First-principles data

Cd3S2Se (P-3m1)
functional: HSE06+D3(BJ)
calculated direct gap Eg,dir: 1.423 eV

W4S5Se3 (Pm), Pm order with 55% unlike pairs
functional: HSE06
calculated direct gap Eg,dir: 1.772 eV

t-hafnia, under biaxial strain of -3% in the (001) plane
functional: PBEsol
calculated direct gap Eg,dir: 4.670 eV
lab value: unstrained HfO2 (monoclinic, P21/c): smallest direct gap = 5.61 eV (powder, 300 K, diffuse reflectance)

KCsClI (P4/mmm), at 0.5 GPa
functional: HSE06@PBE
calculated direct gap Eg,dir: 4.980 eV